Computed values

Experimentally, unstrained Mg3P2 (anti-Mn2O3 type, Ia-3) has a density of 2.06 g/cm³ (298 K). Calculations on Mg3P2 (P-3m1) (+0.5% biaxial strain in the (0001) plane) with DFT-PBEsol yield a lattice parameter along the a axis of 4.157 Å, a unit-cell parameter c of 6.460 Å, a crystal density of 2.316 g/cm³, a mean distance to the closest neighbouring atom of 2.588 Å, a distance from phosphorus to the closest atom in its first coordination shell of 2.527 Å and a maximum first-shell P–neighbour separation r<sub>max</sub> of 2.830 Å.

Measurements on unstrained Ba2CaB2O6 (C2/m) find a volume of 13.76 Å³/atom (diffraction). Calculations on monoclinic Ba<sub>2</sub>CaB<sub>2</sub>O<sub>6</sub> (C2/m, no. 12) ((001)-plane biaxial strain: -2%) with DFT-PBEsol yield a volume per atom of 13 A^3/atom.

With DFT-PBEsol, we obtain for rutile GeO<sub>2</sub> ((001)-plane biaxial strain: +1%) a strain-induced change in total energy of 1.956 meV/atom and an average in-plane stress (tensile positive) of 3.584 GPa.

Calculations on CuPt-ordered InGaSb<sub>2</sub> (R3m, no. 160) ((0001)-plane biaxial strain: -1%) with PET-OMat-S (machine-learned potential) yield a strain-induced change in total energy of 1.762 meV/atom and an average in-plane stress (tensile positive) of -0.869 GPa.

With PBE+U, we obtain for EuRh4B4 (P42/nmc) a formation energy per atom of -0.4 eV per atom.

Calculations on Sr2CaMoO6 (Fm-3m) with DFT-PBE yield an electron effective mass of 0.88 m0.

In experiments on unstrained NbN (δ, cubic, Fm-3m), the band gap is 0 eV (a metal, no gap). Calculations on anti-NiAs-type NbN (+1.6% axial strain in the [1-100] direction) with DFT-r2SCAN yield a calculated electronic band gap of 0.0 eV.

Calculations on hexagonal Hf<sub>3</sub>Al<sub>3</sub>C<sub>5</sub> (P6<sub>3</sub>/mmc, no. 194) (under biaxial strain of +2% in the (0001) plane, other dimensions fixed) with CHGNet 0.3.0 (machine-learned potential) yield a strain-induced change in total energy of 13.63 meV/atom and an average in-plane stress (tensile positive) of 8.860 GPa.

Calculations on monoclinic PbSiCSn (Cm, no. 8) (0.5 GPa) with PET-MAD-S 1.6 (machine-learned potential) yield a volume per atom of 21 A^3/atom.

With DFT-r2SCAN, we obtain for tetragonal LuS<sub>2</sub> (P4/nmm, no. 129) (remark: doubtful: it includes the strain energy of another functional's geometry) a formation energy per atom of -1.8 eV per atom.

Calculations on MgSnN2 (R3m) (at 3 GPa) with PET-MAD-S 1.6 (machine-learned potential) yield a volume per atom of 14 A^3/atom.

In the lab, GaAs (F-43m) shows a volume of 22.59 Å³/atom (diffraction). Calculations on zinc-blende GaAs (F-43m) with BLYP yield a volume per atom of 25 A^3/atom.

Calculations on GeSiO4 (Cmmm) with DFT-PBEsol yield a volume per atom of 9 A^3/atom.

Calculations on orthorhombic SnSi<sub>3</sub>C<sub>4</sub> (Amm2, no. 38) (+1.6% axial strain in the [100] direction) with DFT-r2SCAN yield an electron effective mass of 0.29 m0.

Calculations on Ga2Al3BAs6 (P3m1) (+0.75% shear strain between [11-20] and [1-100]) with DFT-PBE yield a strain-induced change in total energy of 0.090 meV/atom and a σ<sub>shear</sub> of 0.223 GPa.

With DFT (LDA), we obtain for fcc Sn (+2.4% axial strain in the [111] direction) (remark: doubtful: the k-mesh, or the interpolation on it, may be too coarse) a strain-induced change in total energy of -2.432 meV/atom and a uniaxial tensile stress (negative in compression) of -0.152 GPa.

Calculations on orthorhombic Ge<sub>3</sub>Si<sub>3</sub>N<sub>8</sub> (Imm2, no. 44) (+0.75% axial strain in the [100] direction) with DFT-PBE yield a maximum first-shell N–neighbour separation r<sub>max</sub> of 2.010 Å and an average transverse strain of -0.136 %.

With PET-MAD-S 1.6 (machine-learned potential), we obtain for cubic Nb<sub>6</sub>AlAs (Pm-3, no. 200) a bulk modulus of 136 GPa.

With DFT-PBEsol, we obtain for trigonal Ga<sub>2</sub>AlAs<sub>2</sub>Sb (P3m1, no. 156) (+1% axial strain in the [11-20] direction) a lowest ω<sub>opt</sub>(Γ) (< 0 if imaginary) of 45.42 cm^-1.

Calculations on rhombohedral B<sub>6</sub>P (R-3m, no. 166) with PET-OMAD-S+D3(BJ) (machine-learned potential) yield a volume per atom of 9 A^3/atom.

With DFT-PBEsol, we obtain for Cd2SeTe (R3m) a formation energy per atom of -0.5 eV per atom.

Calculations on tetragonal Fe<sub>2</sub>CoPd (P4/mmm, no. 123) with DFT (LDA) yield a total magnetic moment per atom of 1.9 μB per atom.

Calculations on tetragonal Na<sub>4</sub>CdTl<sub>3</sub> (P-4m2, no. 115) ((100)-plane biaxial strain: -1%) with PET-OMAD-S (machine-learned potential) yield a strain-induced change in total energy of 0.791 meV/atom and an average in-plane stress (tensile positive) of -0.519 GPa.

Calculations on cubic MgAuN (F-43m, no. 216) with PET-OMat-S (machine-learned potential) yield a formation energy per atom of 0.3 eV per atom.